Calculated properties

HSE06 hybrid DFT run on Sc3AsTe (space group P21/m), Bi_Sc center (12-fold site), substitution level 1/18 finished: density of states within about 0.4 eV of the Fermi energy = 0.500 states/eV per atom
DFT (PBEsol) run on In3PAs2 (space group I-4m2) finished: E_form = -0.20 eV per atom
PET-OMAD-S (machine-learned potential) run on TiNbGaC (space group P-6m2) finished: stiffness matrix element C44 = 117.2 GPa, Poisson's ratio (Voigt–Reuss–Hill average) = 0.223
DFT (PBEsol) run on scheelite-type CaMoO4, (001) surface, 5.7 Å slab finished: electron affinity (EA) = 3.69 eV
r2SCAN meta-GGA run on Al4Zr2C5 (space group C2/m) finished: density of states within about 0.4 eV of the Fermi energy = 0.154 states/eV per atom
r2SCAN meta-GGA run on Sc4BiSe2 (space group P21/m) finished: unit cell dimension a = 3.935 Å, unit-cell parameter b = 12.75 Å, lattice parameter c = 6.638 Å
r2SCAN meta-GGA run on ordered Ta0.5Nb0.5WS4 (space group P3m1), Li_i⁰ center, simulation box of 36 atoms finished: density of states within about 0.4 eV of the Fermi energy = 0.425 states/eV per atom
r2SCAN meta-GGA run on ordered BiI0.5Br2.5 (space group P1) (remark: doubtful: it includes the strain energy of another functional's geometry) finished: E_mix (ref. BiBr3 and BiI3, both R-3) = 2.382 meV per atom
DFT-LDA run on InAlBP3 (space group Pmn21), (110) surface, 10.5 Å film finished: calculated smallest valence-to-conduction band gap at the same k-point = 0.611 eV
MACE-MPA-0 (machine-learned potential) run on NbVSb4 (space group Cm), (010) surface, 5.4 Å slab finished: surface formation energy = 0.95 J/m^2
r2SCAN meta-GGA run on ordered Cs0.5Li0.5I (space group P4/nmm), V_Li⁰ center, simulation box of 64 atoms finished: calculated max. energy gap near EF = 4.279 eV, calculated HOMO-LUMO gap = 0.000 eV
HISS run on Mg2CdTe3 (space group Cc), (010) surface, 20.5 Å slab finished: calculated band-gap energy = 3.13 eV
DFT (PBEsol) run on Th3P4-type Th3As4 finished: median ħω of optical transitions = 2.102 eV
r2SCAN+D3(BJ)-ATM run on Lu2ZrO5 (space group Cmcm), (010) surface, 10.9 Å slab finished: E_vac − E_VBM = 6.55 eV
DFT (PBEsol) run on Pb2CdS3 (space group Cmcm), (001) surface, 11.7 Å slab finished: surface formation energy = 0.19 J/m^2
HSE06 hybrid DFT run on CdZn2STe2 (space group C222), Bi substituting for Te, 12.5% Bi finished: calculated HOMO-LUMO gap = 0.000 eV
WC run on Y2C electride (space group R-3m), (10-11) surface, 9.1 Å slab finished: vacuum work function = 1.72 eV [measured: Y2C (R-3m): work function 2.9 eV (polycrystal, photoelectron spectroscopy)]
r2SCAN+SOC run on LaYAgZn (space group P4mm), (110) surface, 7.7 Å film (remark: doubtful) finished: density of states within about 0.2 eV of the Fermi energy = 0.857 states/eV per atom
r2SCAN meta-GGA run on Hf3Cu4Si2 (space group P-62m), neutral Si vacancy, 27-atom cell, from the pure elements finished: E_form = 3.50 eV
HSE06 hybrid DFT run on Cs4HgP2 (space group R-3m), (11-20) surface, 15.3 Å slab finished: average nearest-neighbor distance = 3.039 Å, slab thickness between the outermost nuclei = 12.76 Å, min. internuclear distance = 2.394 Å
MACE-MPA-0 (machine-learned potential) run on Ru3Co2Ni2 (space group R-3m) (remark: without LO-TO splitting) finished: ω_max(Γ) = 250 1/cm
DFT (PBEsol) run on Co4NiAl3 (space group Cmmm) finished: cell volume per atom = 11.0 Å³ per atom
r2SCAN meta-GGA run on Al3B2P3As2 (space group R3m), neutral Al vacancy (next to 4 P), 70-atom cell (remark: doubtful) finished: calculated max. energy gap near EF = 0.742 eV
HSE06 hybrid DFT run on Ra2MgSb2 (space group Ibam), Sb_i⁰ center, relative to the pure elements, supercell of 30 atoms (remark: doubtful: it includes the strain energy of another functional's geometry) finished: E_form = 2.00 eV